First-principles data

| crystal | symmetry | system | method | remark | result | experimental value |
|---|---|---|---|---|---|---|
| CSi2N4 | P21/m, monoclinic | uniaxial [010] strain of -1% | DFT-PBEsol | - | energy relative to the unstrained cell 1.406 meV/atom; uniaxial stress, positive in tension -5.048 GPa | - |
| Ag3Cu3In2 | Pm | - | DFT-PBE | doubtful: it includes the strain energy of another functional's geometry | formation energy 0.08 eV per atom | - |
| Mg5In | P-62m, hexagonal | +0.8% equibiaxial strain in (0001) | DFT-PBE | doubtful | density of states within about 0.2 eV of the Fermi level 0.432 states/eV per atom; energy relative to the unstrained cell 0.375 meV/atom | - |
| ZrNbC2 | R-3m, rhombohedral | - | SevenNet-l3i5 (machine-learned potential) | - | volume 12.2 Å³ per atom | - |
| Ba3In2O6 | I4/mmm, tetragonal | - | MACE-MPA-0 (machine-learned potential) | - | shear modulus (Hill average) 34.56 GPa; Young's modulus (Hill average) 91.19 GPa; elastic constant C11 121.5 GPa; elastic constant C12 92.65 GPa; elastic constant C13 49.15 GPa; elastic constant C33 135.6 GPa | - |
| Bi2FeAlO6 | R3, rhombohedral | +3% axial strain along [0001] at fixed cross-section | DFT-PBE | doubtful | hole mass (harmonic mean over directions) 5.463 m_e | - |
| BiScAl2O6 | R3, rhombohedral | - | PET-OMat-S (machine-learned potential) | without LO-TO splitting | highest zone-center phonon 696 cm⁻¹ | - |
| HgGeI4 | - | 2D sheet | DFT-PBEsol | - | mean distance to the nearest neighbour 2.986 Å; height between the outermost atoms 3.510 Å; lattice constant a 4.240 Å; lattice constant b 7.267 Å; mean distance from the Hg site to its 6 nearest neighbours 3.013 Å | - |
| Ba2Ni5Ge4 | C2/m | +1.6% biaxial strain in the (010) plane | DFT-r2SCAN | - | longest distance from Ba to its first shell of neighbours 4.135 Å; strain normal to the (010) plane -0.769 % | - |
| Bi2Sb2S3Te3 | Cm, monoclinic | - | HSE06@PBE | - | calculated band gap 0.84 eV | - |
| PdCo2 | P-3m1, trigonal | - | DFT-PBEsol | without LO-TO splitting | highest zone-center phonon 298 cm⁻¹ | - |
| D022 HfAl3 | I4/mmm, tetragonal | - | LAK | - | formation energy -0.40 eV per atom | - |
| Zn2SSe | P3m1, trigonal | - | HSE06@PBE | - | calculated smallest direct gap 2.554 eV | - |
| TaSi4C5 | R3m, rhombohedral | - | PET-OMat-S (machine-learned potential) | - | volume 11.2 Å³ per atom | - |
| TiNi6Ge3Si3 | P-6m2 | - | PET-OMat-S (machine-learned potential) | - | elastic constant C44 81.80 GPa; Poisson's ratio (Hill average) 0.297; longitudinal speed of sound in a polycrystal 6.007 km/s; transverse speed of sound in a polycrystal 3.225 km/s; elastic Debye temperature 459.9 K | - |
| Pd2Ni2GeSi3 | Pm, monoclinic | -1.2% equibiaxial strain in (010) | MACE-MPA-0 (machine-learned potential) | - | energy relative to the unstrained cell 1.824 meV/atom; mean in-plane stress, positive in tension -1.719 GPa | - |
| orthorhombic tridymite (SiO2) | C2221, orthorhombic | -1% equibiaxial strain in (001) | Tersoff (force field) | - | volume 15.5 Å³ per atom | unstrained SiO2 (C2221): volume 15.08 Å³/atom (diffraction) |
| WIr3O8 | P2/m, monoclinic | - | PET-OMat-S (machine-learned potential) | - | volume 11.3 Å³ per atom | - |
| cubic AlP | - | -2% equibiaxial strain in (001) | PET-OMat-S (machine-learned potential) | - | volume 20.4 Å³ per atom | - |
| Ga2AlPAs2 | Pm | -1% biaxial strain in the (001) plane | GFN1-xTB (tight binding) | - | volume 22.4 Å³ per atom | - |
| Li7TaAs4 | C2/c, monoclinic | - | DFT-PBE | - | calculated band gap 1.60 eV | - |
| Ti2SeTe3 | P21/m | on the lattice of Mo2SeTe3 | r2SCAN+D3(BJ) | - | mean distance to the nearest neighbour 2.650 Å; mean distance from the Ti site to its 8 nearest neighbours 2.867 Å | - |
| In3GaSe2S2 | P3m1, trigonal | - | PET-MAD-S 1.6+D3(BJ) (machine-learned potential) | - | bulk modulus 32 GPa | - |
| RhCu | P-6m2, hexagonal | - | DFT-PBE | - | density of states within about 0.2 eV of the Fermi level 1.310 states/eV per atom; mean Fermi velocity 2.832 10⁵ m/s; spin polarisation near the Fermi level -14.70 %; largest spin moment on one atom 0.252 μB | - |